First-principles data

tetragonal Li$_2$SrGeS$_4$ [I-42m] ((001) in-plane biaxial strain of +1.6%) was studied in DFT (PBE), where its hole mass (harmonic mean over directions) equals 0.730 m_e. Au2SnBi [P-6m2] was studied in r2SCAN meta-GGA (remark: doubtful), where its mean Fermi velocity equals 8.552 10⁵ m/s. Within LAK, hexagonal Ta$_2$CrN$_3$ [P-62m] (at 12 GPa) is found to have a magnetic moment of 0.27 μB/atom. rhombohedral caesium hexafluoroarsenate [R-3] was studied in HSE06@PBE, where its calculated smallest direct gap equals 8.284 eV. monoclinic NbSiC$_2$ [Cm] was studied in rVV10 (remark: doubtful: it includes the strain energy of another functional's geometry), where its formation energy equals 0.10 eV/atom. Within DFT (PBEsol), zinc-blende aluminium arsenide [F-43m] ((001) in-plane biaxial strain of +2.25%) is found to have a static dielectric constant of 11.9. Experimentally, unstrained AlAs (zincblende, F-43m) has a static permittivity of 10.1 (300 K). Within rev-vdW-DF2, trigonal Pt$_3$Se$_4$Te$_2$ [P3m1] ((0001) in-plane biaxial strain of +1%) is found to have a density of states within about 0.2 eV of the Fermi level of 0.345 states/eV per atom, an energy relative to the unstrained cell of 2.167 meV/atom and a mean in-plane stress, positive in tension of 1.591 GPa. monoclinic Nb$_4$V$_2$C$_3$ [C2/m] was studied in r2SCAN meta-GGA, where its density of states within about 0.2 eV of the Fermi level equals 0.426 states/eV per atom. orthorhombic ScB$_7$N$_8$ [Imm2] was studied in DFT-LDA, where its density of states within about 0.4 eV of the Fermi level equals 0.088 states/eV per atom. Within r2SCAN meta-GGA, a two-dimensional structure of WPI (remark: doubtful) is found to have a work function of 3.03 eV. trigonal trizinc diphosphide [P-3m1] was studied in PET-MAD-S 1.6 (machine-learned potential), where its formation energy equals -0.14 eV/atom. As measured, Zn3P2 (P42/nmc) has a formation enthalpy of -159.1 kJ/mol (298 K). Within DFT (PBEsol), rhombohedral ordered AlP$_{0.25}$As$_{0.75}$ [R3m] is found to have a volume of 22.3 Å³/atom. Within MACE-MPA-0 (machine-learned potential), P3-type NaVS$_2$ is found to have a volume of 18.2 Å³/atom. As measured, it has a volume of 16.98 Å³/atom (diffraction). Within GW (G0W0@LDA), trigonal ordered Si$_{0.5}$Ge$_{0.5}$ [P3m1] ((10-10) in-plane biaxial strain of -1%) is found to have a calculated band gap of 0.59 eV. Experimentally, Si0.5Ge0.5 (alloy, amorphous) has an optical gap of 1.43 eV (film, hydrogenated a-Si,Ge:H, about 50 at.% Ge, magnetron sputtered, Tauc plot). Within MACE-MPA-0 (machine-learned potential), rhombohedral ScGa$_2$AlO$_6$ [R3] (+3.6% [11-20]/[1-100] shear strain) is found to have an energy relative to the unstrained cell of 3.847 meV/atom and a shear stress of 3.388 GPa. Within DFT (PBE), RuIrCo2 [P4/mmm] is found to have a density of states within about 0.2 eV of the Fermi level of 1.242 states/eV per atom, a mean Fermi velocity of 4.064 10⁵ m/s, a spin polarisation near the Fermi level of -0.35 % and a largest spin moment on one atom of 0.772 μB. Within PBE0@PBE, monoclinic MgZn$_2$O$_3$ [C2/m] is found to have a calculated band gap of 4.34 eV. In experiments on MgZn2O3 (alloy, P63mc), the band gap is 3.99 eV (film, optical transmission). C15 HfCr$_2$ was studied in revPBE, where its density of states at the Fermi level equals 0.609 states/eV per atom. Within HSEsol, ScAl3C3 [P63/mmc] is found to have a calculated smallest direct gap of 2.265 eV. tetragonal CsGaRe$_2$O$_6$ [P4/mmm] was studied in DFT (PBEsol) (remark: doubtful: the run may have ended in a false, metastable or unconverged electronic or spin state), where its magnetic moment equals 0.01 μB/atom. Within DFT (PBEsol), ScY2InO6 [R3] is found to have a volume of 13.1 Å³/atom. Within DFT-LDA, HfTiV2O8 [Imm2] (-0.8% biaxial strain in the (001) plane) is found to have a magnetic moment of 0.17 μB/atom. Within PET-OMat-S (machine-learned potential), rhombohedral Ni$_4$AuCuSn$_2$ [R-3m] (-0.75% axial strain in the [11-20] direction) is found to have an energy relative to the unstrained cell of -0.077 meV/atom and a uniaxial stress, positive in tension of 0.214 GPa. trigonal Sn$_3$S$_2$Se [P-3m1] (-0.5% axial strain in the [11-20] direction) was studied in DFT (PBEsol), where its mean transverse strain equals 0.167 %. Within DFT-LDA, Cs3AgO [P63/mmc] (-3% biaxial strain in the (10-10) plane) (remark: doubtful) is found to have an electron effective mass of 0.51 m_e. Within DFT (PBE), orthorhombic VTaO$_4$ [Cmmm] (+1.2% axial strain in the [001] direction) (remark: doubtful: the average over energy may be far from the value at the Fermi level itself, and can even change the other way) is found to have a density of states within about 0.2 eV of the Fermi level of 0.565 states/eV per atom. orthorhombic antimony(III) selenide [Pnma] ((100) in-plane biaxial strain of -0.75%) was studied in r2SCAN+D3(BJ), where its volume equals 27.4 Å³/atom. Experiment gives unstrained Sb2Se3 (Pnma) a volume of 27.09 Å³/atom (diffraction). Within DFT (PBE), Mn2Co21B6 [Fm-3m] is found to have a largest spin moment on one atom of 2.800 μB. Within HSE06@PBE, monoclinic Cd$_2$ZnTe$_3$ [Cm] (-0.5% axial strain in the [001] direction) is found to have a calculated smallest direct gap of 1.313 eV. Within r2SCAN meta-GGA, HfMoS5 [Pmn21] is found to have a density of states within about 0.4 eV of the Fermi level of 0.386 states/eV per atom. monoclinic ordered PdNiSi$_{0.5}$Ge$_{1.5}$ [Pm] (+3% [100] uniaxial strain, lateral dimensions fixed) was studied in DFT (PBEsol), where its density of states within about 0.2 eV of the Fermi level equals 0.354 states/eV per atom, its energy relative to the unstrained cell equals 9.195 meV/atom and its uniaxial stress, positive in tension equals 6.296 GPa. SbB3N4 [Imm2] was studied in r2SCAN+D3(BJ), where its density of states within about 0.2 eV of the Fermi level equals 0.196 states/eV per atom.